Task: estimate the Stillinger-Weber (force field) result for Cd2Hg2ZnS5 in R3m (remark: without LO-TO splitting).
Answer: top zone-centre optical mode 440 cm⁻¹

Q: What does r2SCAN meta-GGA give for tetragonal Mg1 Na2 Se4 Sn1 in I-4 (at 1 GPa) (remark: without LO-TO splitting)?
A: The top zone-centre optical mode is 314 cm⁻¹.

Task: estimate the HSE06 hybrid DFT result for orthorhombic Al2 As1 O8 P1 in Cmmm (shear strain of +3.6% between the [001] and [100] directions) (remark: without LO-TO splitting).
Answer: top zone-centre optical mode 915 cm⁻¹

Q: What does HSE06 hybrid DFT give for trigonal Ag2 Ga2 La1 Sr1 in P-3m1 (remark: without LO-TO splitting)?
A: The top zone-centre optical mode is 153 cm⁻¹.

Q: What does r2SCAN meta-GGA give for orthorhombic Fe1 Ni4 in Immm (-1.5% equibiaxial strain in (100)) (remark: without LO-TO splitting)?
A: The top zone-centre optical mode is 293 cm⁻¹.

Task: estimate the PBEsol+D3(BJ)-ATM result for tetragonal Al2 Se5 in I4/m (-0.5% equibiaxial strain in (001)) (remark: without LO-TO splitting).
Answer: top zone-centre optical mode 405 cm⁻¹

Q: What does DFT (PBEsol) give for tetragonal Ag2 Se4 Zn1 in I41/a (lattice parameters set to Ag2CdSe4 values) (remark: without LO-TO splitting)?
A: The top zone-centre optical mode is 227 cm⁻¹.

Q: What does EAM (force field) give for W2TiCuAl8 in P312 (remark: doubtful: it relaxed to a cell whose proportions differ from the given one's by over 8%; without LO-TO splitting)?
A: The top zone-centre optical mode is 288 cm⁻¹.

Q: What does DFT (PBEsol) give for rhombohedral ordered LiMg0.5Zn0.5H3 in R3 (at 12 GPa) (remark: without LO-TO splitting)?
A: The top zone-centre optical mode is 1601 cm⁻¹.

Q: What does vdW-DF give for K2HgSe in Fm-3m (remark: without LO-TO splitting)?
A: The top zone-centre optical mode is 137 cm⁻¹.

Q: What does DFT (PBEsol) give for rhombohedral Al1 Ga1 O3 in R-3 (remark: without LO-TO splitting)?
A: The top zone-centre optical mode is 703 cm⁻¹.

Task: estimate the PET-MAD-S 1.6 (machine-learned potential) result for orthorhombic Al1 Pt4 Ti1 in Cmmm (+3% equibiaxial strain in (001)) (remark: without LO-TO splitting).
Answer: top zone-centre optical mode 364 cm⁻¹

Q: What does r2SCAN meta-GGA give for NiP2O6 in C2/m (on the lattice of NiV2O6) (remark: doubtful: it relaxed to a cell whose proportions differ from the given one's by over 8%; without LO-TO splitting)?
A: The top zone-centre optical mode is 1251 cm⁻¹.

Task: estimate the r2SCAN meta-GGA result for monoclinic Ca2 N2 S1 in C2/c (-0.8% uniaxial deformation along [010]) (remark: doubtful: the differences between the cells may be largely numerical noise or rounding; without LO-TO splitting).
Answer: top zone-centre optical mode 1584 cm⁻¹

Q: What does r2SCAN meta-GGA give for tetragonal ordered Mg0.2Hg0.8S0.2Te0.8 in I-4m2 (remark: without LO-TO splitting)?
A: The top zone-centre optical mode is 270 cm⁻¹.

Task: estimate the r2SCAN meta-GGA result for α-quartz SiO2 (-1% equibiaxial strain in (0001)) (remark: without LO-TO splitting).
Answer: top zone-centre optical mode 1162 cm⁻¹
In the lab, unstrained SiO2 (P3221) shows a highest zone-centre phonon of 1157 cm⁻¹ (1.5 K, infrared reflectivity fit).

Q: What does PET-OMAD-S (machine-learned potential) give for tetragonal Al2 C1 O1 in I-42d (remark: without LO-TO splitting)?
A: The top zone-centre optical mode is 795 cm⁻¹.

Task: estimate the HSE06 hybrid DFT result for trigonal As2 Ca1 Cu2 La1 in P-3m1 (lattice parameters set to CaLaPd2As2 values) (remark: without LO-TO splitting).
Answer: top zone-centre optical mode 197 cm⁻¹

Q: What does r2SCAN meta-GGA give for orthorhombic ordered Sn0.125Ge0.125Si0.75 in Pmm2 (remark: without LO-TO splitting)?
A: The top zone-centre optical mode is 483 cm⁻¹.

Q: What does HSE06 hybrid DFT give for tetragonal Ge2 Hg1 Ni1 Y1 in I-4m2 (lattice parameters set to YNiHgSi2 values) (remark: without LO-TO splitting)?
A: The top zone-centre optical mode is 328 cm⁻¹.

Q: What does HSE06 hybrid DFT give for SrHg3Ga in I4mm (remark: without LO-TO splitting)?
A: The top zone-centre optical mode is 166 cm⁻¹.

Q: What does r2SCAN meta-GGA give for rhombohedral Cu3 S3 Se1 V1 in R3m (remark: without LO-TO splitting)?
A: The top zone-centre optical mode is 446 cm⁻¹.

Q: What does HSE06 hybrid DFT give for trigonal Ag2 Ba1 Mg1 O8 V2 in P-3 (+0.75% uniaxial deformation along [1-100]) (remark: without LO-TO splitting)?
A: The top zone-centre optical mode is 911 cm⁻¹.

Q: What does DFT (PBEsol) give for chalcopyrite CdGeAs2 in I-42d (+2.4% shear strain between [001] and [110]) (remark: without LO-TO splitting)?
A: The top zone-centre optical mode is 262 cm⁻¹.
When unstrained CdGeAs2 (I-42d) is measured, the highest zone-centre phonon is 273.7 cm⁻¹ (room-temperature micro-Raman).

Q: What does r2SCAN meta-GGA give for orthorhombic Hg1 In1 N1 O1 in Pmc21 (remark: without LO-TO splitting)?
A: The top zone-centre optical mode is 561 cm⁻¹.

Q: What does r2SCAN meta-GGA give for cubic ordered Mg0.25Zn0.75Te in P-43m (remark: without LO-TO splitting)?
A: The top zone-centre optical mode is 267 cm⁻¹.

Q: What does r2SCAN meta-GGA give for tetragonal Al2 As2 Ga1 Sb1 in I-4m2 (at 3 GPa) (remark: without LO-TO splitting)?
A: The top zone-centre optical mode is 389 cm⁻¹.

Q: What does DFT (PBEsol) give for tetragonal Mg1 O4 S1 in I-4 (-1% uniaxial deformation along [001]) (remark: without LO-TO splitting)?
A: The top zone-centre optical mode is 1112 cm⁻¹.
In the lab, unstrained Mg1 O4 S1 (Pnma) shows a highest zone-centre phonon of 1256 cm⁻¹ (powder, Raman spectroscopy).

Q: What does HSE06 hybrid DFT give for orthorhombic Sc1 Si2 Y1 in Amm2 (remark: without LO-TO splitting)?
A: The top zone-centre optical mode is 377 cm⁻¹.

Q: What does r2SCAN meta-GGA give for cubic Cu1 Mo1 Nb1 Ti1 in F-43m (remark: without LO-TO splitting)?
A: The top zone-centre optical mode is 237 cm⁻¹.

Q: What does r2SCAN meta-GGA give for tetragonal Co1 Pt1 Rh2 in I-4m2 (remark: without LO-TO splitting)?
A: The top zone-centre optical mode is 241 cm⁻¹.

Task: estimate the DFT (PBEsol) result for B2 TiCo in Pm-3m (+1% biaxial strain in the (110) plane) (remark: without LO-TO splitting).
Answer: top zone-centre optical mode 235 cm⁻¹